We ran PBEsol on Sr<sub>3</sub>In<sub>2</sub>O<sub>5</sub>Se [P4/mmm, No. 123] and found that its volume is 17 Å³ per atom.

We ran HSE06 on Ba<sub>3</sub>SrTaNbO<sub>9</sub> [P3m1, No. 156] ((0001) in-plane biaxial strain of +3%) and found that its volume is 16 Å³ per atom.

When unstrained CsIO3 (R3m) is measured, the volume is 20.37 Å³/atom (296 K, diffraction). We ran PET-OMat-S (machine-learned potential) on cesium iodate (CsIO<sub>3</sub>) [R3m, No. 160] ((0001) in-plane biaxial strain of -0.8%) and found that its volume is 22 Å³ per atom.

When AlHf<sub>2</sub>NbO<sub>8</sub> [I-4m2, No. 119] ((001) in-plane biaxial strain of -1.6%) is calculated with SevenNet-l3i5 (machine-learned potential), the volume is 12 Å³ per atom.